compound, space group, case, measured, method, remark, result
W2S3Se, "Cm, #8", "nanosheet, 2-layer slab", -, r2SCAN, -, computed band gap 1.36 eV
AuAg3As4O12, "C2, #5", -, -, PBE+D3, doubtful: it includes the strain energy of another functional's geometry, formation energy -0.78 eV/atom
orthorhombic iridium monosilicide, -, "(001) surface, thickness t = 12.5 Å", -, r2SCAN, -, density of states within about 0.2 eV of the Fermi level 0.425 states/eV per atom
Hg3SeTe2, "P3m1, #156", "arsenic dopant on a selenium site, site fraction 1/4", -, LDA, -, lattice constant a 4.451 Å; lattice constant c 11.03 Å; mean distance from the doped site to its 4 nearest neighbours 2.553 Å; change in volume per atom -0.758 %
MgCdSSe, P3m1, "(11-20) surface, 4.2 Å film", -, BLYP, -, electron affinity 3.08 eV
NiFeB2, "I-4m2, #119", "(100) surface, thickness t = 7.4 Å", -, PBE, -, mean distance to the nearest neighbour 1.927 Å; distance between the film's outermost nuclei 5.921 Å; shortest distance between two atoms 1.737 Å
beta-caesium chloride, -, "(110) surface, thickness t = 4.9 Å", CsCl (Pm-3m): ionisation energy = 7.71 eV (photoelectric threshold), r²SCAN+rVV10, -, ionization potential 5.96 eV
TiZrMgO5, "Amm2, #38", -, -, LDA, doubtful: it includes the strain energy of another functional's geometry, formation energy -3.44 eV/atom
vacancy-ordered double perovskite caesium hexachloromolybdate(IV), "Fm-3m, #225", -, "a = 10.27 Å (K2PtCl6 type, X-ray powder diffraction)", PBE, -, lattice constant a 10.61 Å; density 3.196 g/cm³; mean distance to the nearest neighbour 2.702 Å; shortest distance between two atoms 2.400 Å
Nb3TaC4, "R-3m, #166", "(11-20) surface, thickness t = 7.9 Å", -, PBEsol, -, density of states within about 0.2 eV of the Fermi level 0.523 states/eV per atom
Al2AsP, "P-4m2, #115", -, -, MS2, -, energy of mixing from AlAs and AlP in the F-43m structure 8.012 meV/atom
W4Se7Te, P3m1, "I substituting for Se (site 2 of 7), 1 in 28", -, PBE, doubtful: it includes the strain energy of another functional's geometry, substitution energy 2.15 eV
alpha-stannous sulfide, "Pnma, #62", "(010) surface, thickness t = 8.0 Å", "SnS (Pnma): ionisation energy = 4.71 eV (single crystal, 300 K, XPS)", PBE+rVV10L, -, ionization potential 5.07 eV
monoclinic indium orthotantalate, -, -, volume = 11.98 Å³/atom (diffraction), r2SCAN, -, volume 12.1 Å³/atom
germanium monoarsenide (GeAs), "I4mm, #107", "(100) surface, thickness t = 16.8 Å", -, r2SCAN, doubtful, density of states within about 0.2 eV of the Fermi level 0.337 states/eV per atom
SnNbS2Se2, "P3m1, #156", "neutral antisite sulfur on the tin sublattice, simulation box of 24 atoms", -, PBE+D3(BJ), -, mean outward shift of the defect site's first shell of neighbours -0.090 Å; largest shift of a host atom 0.112 Å
MoWTa2P4, "Amm2, #38", "neutral tantalum vacancy defect (site 2 of 2), relative to the pure elements, supercell of 24 atoms", -, r²SCAN+SOC, doubtful: it includes the strain energy of another functional's geometry, formation energy 3.44 eV
TiHfN2, "P3m1, #156", -, -, vdW-DF2, -, density of states within about 0.4 eV of the Fermi level 0.362 states/eV per atom
PdAuCuSn2, P3m1, -, -, PET-OMAD-S (machine-learned potential), -, bulk modulus 104 GPa
ZnMgO2, "P3m1, #156", "(11-20) surface, thickness t = 9.8 Å", -, r²SCAN+rVV10, -, ionization potential 5.86 eV
Tl2Ni2Fe2Te3S, "C2, #5", -, -, LDA, not the ground state; doubtful: it includes the strain energy of another functional's geometry, energy of mixing from FeNiTlS2 and FeNiTlTe2 in the I-4m2 structure 12.13 meV/atom
Al5InP6, Cm, -, -, r2SCAN, -, computed smallest direct gap 2.105 eV
Zn2Li2SbP, "P-4m2, #115", -, -, PBEsol, -, shear modulus (Hill average) 38.69 GPa; Young's modulus (Hill average) 94.47 GPa; energy of mixing from LiZnP and LiZnSb in the F-43m structure 39.78 meV/atom; Poisson's ratio (Hill average) 0.221; longitudinal speed of sound in a polycrystal 4.855 km/s; transverse speed of sound in a polycrystal 2.906 km/s
MoWN2, "Cm, #8", "neutral antisite tungsten on the molybdenum sublattice (site 2 of 2), simulation box of 24 atoms", -, PBE, -, density of states within about 0.4 eV of the Fermi level 0.522 states/eV per atom